Simulation summary

According to PBE+D3, Al6Ga2P7N in Cm (+4.5% shear strain between [001] and [010]) (remark: doubtful: it includes the strain energy of another functional's geometry) has an energy relative to the unstrained structure of 4.970 meV/atom.
At the DFT (PBEsol) level, a 2D form of Cd1 Mo1 O6 Se1 (+0.5% in-plane biaxial strain) shows an energy relative to the unstrained structure of 0.144 meV/atom and an average in-plane stress σ$_{2D}$ (+ tensile, − compressive) of 0.659 N/m.
According to DFT-LDA, B2 NiAl in Pm-3m (remark: doubtful: it includes the strain energy of another functional's geometry) has an energy relative to the CuPt-type phase of -269.0 meV/atom.
At the PET-MAD-S 1.6 (machine-learned potential) level, ZrS$_2$ (zirconium sulfide) in Pca2$_1$ shows a V/N of 20.2 A^3/atom.
As measured, Zr0.5Ti0.5Se2 (P2/m) has a volume of 23.13 Å³/atom (diffraction). At the DFT (PBEsol) level, ordered Zr$_{0.5}$Ti$_{0.5}$Se$_2$ in Cmmm shows a V/N of 23.9 A^3/atom.
According to r2SCAN meta-GGA, Hf$_3$ScN$_4$ (hafnium scandium nitride) in Pm$\bar{3}$m has a density of states within about 0.2 eV of the Fermi energy of 0.249 states/eV per atom.
At the DFT-LDA level, the Co-Au-Bi compound CoAuBi$_4$ in C2/m (remark: doubtful: it includes the strain energy of another functional's geometry) shows an E$_f$ of 0.15 eV per atom.
At the DFT (PBE) level, Bi1 Ca3 O8 P1 in R3m (remark: doubtful) shows a direction-averaged hole mass m$_h$ (harmonic mean) of 4.211 m_0.
According to DFT-LDA, HfWTi$_2$O$_8$ (hafnium tungsten titanium oxide) in Pmm2 (+1.5% (001) biaxial strain, out-of-plane dimension fixed) has a density of states within about 0.4 eV of the Fermi energy of 0.157 states/eV per atom.
According to DFT (PBEsol), a 2D form of S2 Se2 Sn1 Zr1 (remark: doubtful) has an E$_{vac}$ − E$_F$ of 6.06 eV.
According to DFT-LDA, the Fe-Co-In-Pb compound Fe$_2$Co$_4$InPb in R$\bar{3}$m has a magnetization M of 1.39 Bohr magnetons per atom.
According to r²SCAN+D3(BJ), a 2D form of Br1 P1 Zn2 (remark: doubtful) has a VBM depth below vacuum of 4.35 eV.